First-principles data

When Ga<sub>5</sub>AlP<sub>4</sub>Sb<sub>2</sub> [Pmm2] (ε<sub>biax</sub> = +1.5% in the (001) plane) is calculated with r2SCAN, the volume is 23.3 Å^3/atom.

When Pb4AsSbBr2 [P2/m] is calculated with PET-OMat-S (machine-learned potential), the volume is 33.2 Å^3/atom.

We ran WC on AgScSiSe<sub>4</sub> [I-4] and found that its volume is 24.7 Å^3/atom.

When HgSnSe<sub>2</sub> [P4/mmm] is calculated with r2SCAN, the volume is 25.2 Å^3/atom.

When ordered Cd<sub>0.75</sub>Zn<sub>0.25</sub>S<sub>0.75</sub>Se<sub>0.25</sub> [P3m1] is calculated with LDA, the volume is 23.2 Å^3/atom.

We ran rVV10 on ordered W<sub>0.25</sub>Mo<sub>0.75</sub>S<sub>0.25</sub>Se<sub>1.75</sub> [P3m1] and found that its volume is 21.0 Å^3/atom.

When Cu<sub>2</sub>TlAlSe<sub>3</sub>S [P1] is calculated with r2SCAN, the volume is 22.7 Å^3/atom.

When HfTi<sub>4</sub>Mn [C2/m] is calculated with MACE-MPA-0 (machine-learned potential), the volume is 16.6 Å^3/atom.

We ran PET-OMAD-S (machine-learned potential) on iridium (ε<sub>biax</sub> = -0.8% in the (111) plane) and found that its volume is 13.9 Å^3/atom. In the lab, unstrained Ir (Fm-3m) shows a volume of 14.15 Å³/atom (diffraction).

We ran HSE06 on TaNb5N10 [Cm] and found that its volume is 12.7 Å^3/atom.

When YSc<sub>3</sub>O<sub>8</sub> [Cm] (ε<sub>biax</sub> = -1.6% in the (010) plane) is calculated with r2SCAN, the volume is 11.0 Å^3/atom.

When chalcopyrite silver indium selenide [I-42d] is calculated with r2SCAN, the volume is 28.1 Å^3/atom. When it is measured, the volume is 27.00 Å³/atom (diffraction).

When ordered InP<sub>0.2</sub>As<sub>0.2</sub>Sb<sub>0.6</sub> [Imm2] (under 1 GPa pressure) is calculated with HSE06, the volume is 31.1 Å^3/atom.

When TaZnGa<sub>2</sub> [P4/mmm] is calculated with rev-vdW-DF2, the volume is 15.5 Å^3/atom.

When ordered In<sub>0.75</sub>Al<sub>0.25</sub>As<sub>0.5</sub>Sb<sub>0.5</sub> [P3m1] is calculated with PET-OMat-S (machine-learned potential), the volume is 31.4 Å^3/atom.

We ran PET-OMAD-S (machine-learned potential) on Ti<sub>3</sub>NbAl<sub>4</sub> [C2/m] and found that its volume is 15.9 Å^3/atom.